DFT (r2SCAN) gives LaNiSnH<sub>2</sub> (space group P6<sub>3</sub>/mmc, no. 194) (uniaxially strained by -3% along [0001]) a density of states within about 0.2 eV of the Fermi level of 0.311 states/eV per atom, an energy relative to the unstrained cell of 3.753 meV/atom and a uniaxial stress, positive in tension of -2.987 GPa.
DFT (PBE) gives ZrVN<sub>2</sub> (space group P-3m1, no. 164) a density of states within about 0.2 eV of the Fermi level of 0.556 states/eV per atom, a mean Fermi velocity of 2.971 10⁵ m/s, a spin polarisation near the Fermi level of 26.96 % and a largest spin moment on one atom of 0.926 μB.
vdW-DF-C09 gives Cs2TlMnH6 (space group Fm-3m) a density of states within about 0.2 eV of the Fermi level of 0.427 states/eV per atom, a spin polarisation near the Fermi level of -30.55 % and a largest spin moment on one atom of 3.040 μB.
LAK predicts that ordered Ta<sub>0.5</sub>Nb<sub>0.5</sub>N (space group P-6m2, no. 187) ((0001) in-plane biaxial strain of -1%) has a density of states within about 0.2 eV of the Fermi level of 0.149 states/eV per atom.
revTPSS predicts that TaMn<sub>2</sub>B<sub>6</sub> (space group P6/mmm, no. 191) has a density of states within about 0.2 eV of the Fermi level of 0.294 states/eV per atom, a spin polarisation near the Fermi level of -18.32 % and a largest spin moment on one atom of 1.786 μB.
DFT (r2SCAN) predicts that Cs<sub>4</sub>Si<sub>3</sub>Te<sub>3</sub> (space group Fmm2, no. 42) has a density of states within about 0.2 eV of the Fermi level of 0.300 states/eV per atom.
DFT (PBEsol) predicts that Pt<sub>2</sub>Ni<sub>3</sub> (space group I4/mmm, no. 139) has a density of states within about 0.2 eV of the Fermi level of 1.664 states/eV per atom, a spin polarisation near the Fermi level of -61.03 % and a largest spin moment on one atom of 0.709 μB.
optB86b-vdW gives fcc cobalt a density of states within about 0.2 eV of the Fermi level of 1.174 states/eV per atom, a mean Fermi velocity of 3.658 10⁵ m/s, a spin polarisation near the Fermi level of -74.31 %, a shear modulus (Hill average) of 108.7 GPa, a Young's modulus (Hill average) of 281.3 GPa and an elastic constant C11 of 313.1 GPa. In experiments on it, the Young's modulus is 199.7 GPa (β (fcc), 298 K) and the C11 is 225 GPa (298 K). In experiments on Co (ε, hcp, P63/mmc), the shear modulus is 77.3 GPa.
AM05 predicts that ordered Ta<sub>0.5</sub>Nb<sub>0.5</sub> (space group Cmmm, no. 65) (at the lattice parameters of TaW) has a density of states within about 0.2 eV of the Fermi level of 1.248 states/eV per atom and a mean Fermi velocity of 5.919 10⁵ m/s.
DFT (PBE) gives HfZr2VN4 (space group Pmm2) a density of states within about 0.2 eV of the Fermi level of 0.439 states/eV per atom, a spin polarisation near the Fermi level of 18.69 % and a largest spin moment on one atom of 1.432 μB.
DFT (LDA) gives Ru<sub>2</sub>B<sub>3</sub> (space group P6<sub>3</sub>/mmc, no. 194) ((0001) in-plane biaxial strain of +0.5%) a density of states within about 0.2 eV of the Fermi level of 0.201 states/eV per atom, an energy relative to the unstrained cell of 0.911 meV/atom and a mean in-plane stress, positive in tension of 3.225 GPa.
PBE+D3(BJ) gives ordered In<sub>0.5</sub>Ga<sub>0.5</sub>O (space group P-6m2, no. 187) (remark: doubtful) a density of states within about 0.2 eV of the Fermi level of 0.090 states/eV per atom.